U3TiBi3Sb2 [P6_3/mcm, No. 193] / DFT (r2SCAN) / magnetization M 0.3 Bohr magnetons per atom
palmierite-type Rb2PbMo2O8 / DFT (r2SCAN) / magnetization M 0.0 Bohr magnetons per atom
Sr2CrVN5 [Cc, No. 9] / DFT (r2SCAN) / magnetization M 0.0 Bohr magnetons per atom
K2LiScSb2 [C222] / DFT (r2SCAN) / magnetization M 0.0 Bohr magnetons per atom
HgIBr [Pna2_1, No. 33] / r2SCAN+rVV10 / magnetization M 0.0 Bohr magnetons per atom
CuAuSnTe3 [Cc] / hybrid DFT (HSE06) / magnetization M 0.0 Bohr magnetons per atom
MnBrF2 [P4/mmm, No. 123] / r2SCAN+U / magnetization M 1.0 Bohr magnetons per atom
K3Cu2O4 [Cmcm, No. 63] / DFT (r2SCAN) / magnetization M 0.0 Bohr magnetons per atom
Ti2WAl [Fm-3m, No. 225] / DFT (r2SCAN) / magnetization M 0.0 Bohr magnetons per atom
RbCuCl3 [P2_1/c, No. 14] / r2SCAN+rVV10 / magnetization M 0.0 Bohr magnetons per atom
CoAsO4 [Pmn2_1, No. 31] / r2SCAN+U / magnetization M 0.0 Bohr magnetons per atom
TiReB [Cmcm, No. 63] / DFT (r2SCAN) / magnetization M 0.0 Bohr magnetons per atom
KNiSe [P6_3/mmc, No. 194] / DFT-PBEsol (remark: the magnetic order is undecided) / magnetization M 0.0 Bohr magnetons per atom
ScTaIr4Si2 [Amm2, No. 38] / DFT (r2SCAN) / magnetization M 0.0 Bohr magnetons per atom
LuFe2O4 [Pm, No. 6] / r2SCAN+U / magnetization M 0.0 Bohr magnetons per atom; vs expt.: LuFe2O4 (charge-ordered layered rhombohedral-derived, R-3m): saturation moment per atom 0.4143 μB (magnetisation)
LiAlSe2 [Pna2_1, No. 33] / r2SCANh / magnetization M 0.0 Bohr magnetons per atom
Ca2OsC [Immm] / r2SCAN+rVV10 / magnetization M 0.0 Bohr magnetons per atom
Li3BaCuSe3 [Cmme, No. 67] / r2SCAN+rVV10 / magnetization M 0.0 Bohr magnetons per atom
Ti6InPb [P4/mmm, No. 123] / DFT (r2SCAN) / magnetization M 0.1 Bohr magnetons per atom
Zr3Te3SeS [R-3m] / DFT (r2SCAN) / magnetization M 0.0 Bohr magnetons per atom
Ba3Lu2O5S [P4/mmm, No. 123] / DFT (r2SCAN) / magnetization M 0.0 Bohr magnetons per atom
Sr3OsO6 [P2_1/c, No. 14] / DFT (r2SCAN) / magnetization M 0.0 Bohr magnetons per atom; vs expt.: Sr3OsO6 (cubic B-site-ordered double perovskite, Fm-3m): saturation moment per atom 0.077 μB (film, 1.9 K, SQUID-VSM magnetometry)
Ca4Mn2As2Te3 [P-3m1, No. 164] / DFT (r2SCAN) / magnetization M 0.0 Bohr magnetons per atom
Cs4Mo2O7(O2) [Cm, No. 8] / r2SCAN+U / magnetization M 0.0 Bohr magnetons per atom
Lu2GeO5 [C2/c, No. 15] / DFT (r2SCAN) / magnetization M 0.0 Bohr magnetons per atom
CrVMoO7 [R3, No. 146] / r2SCAN+U / magnetization M 0.0 Bohr magnetons per atom
CrMn3Sb4 [P2/m, No. 10] / DFT (r2SCAN) / magnetization M 1.8 Bohr magnetons per atom
NiAuSb2 [P-3m1, No. 164] / DFT (r2SCAN) / magnetization M 0.0 Bohr magnetons per atom
NaP [P212121] / LAK / magnetization M 0.0 Bohr magnetons per atom
CsVN2 [Fd-3m, No. 227] / r2SCAN+rVV10 / magnetization M 0.0 Bohr magnetons per atom
RbBiF6 [P4_2/m, No. 84] / PBE0 / magnetization M 0.0 Bohr magnetons per atom
CaAuBi [P6_3mc, No. 186] / r2SCAN+rVV10 / magnetization M 0.0 Bohr magnetons per atom